{"compound": "VNbC", "space_group": "P3m1, No. 156", "method": "PET-OMat-S (machine-learned potential)", "atomic volume [Å³ per atom]": 13}
{"compound": "Nd2S2Te", "space_group": "P-3m1, No. 164", "method": "GGA-PBE", "atomic volume [Å³ per atom]": 29, "experimental value": "volume 28.33 Å³/atom (diffraction)"}
{"compound": "SrCaTi2O6", "space_group": "P4/mmm, No. 123", "method": "LDA+U", "atomic volume [Å³ per atom]": 11}
{"compound": "Ge5Si11", "space_group": "Pm", "system": "-2% biaxial strain in the (010) plane", "method": "GFN1-xTB (tight binding)", "atomic volume [Å³ per atom]": 22}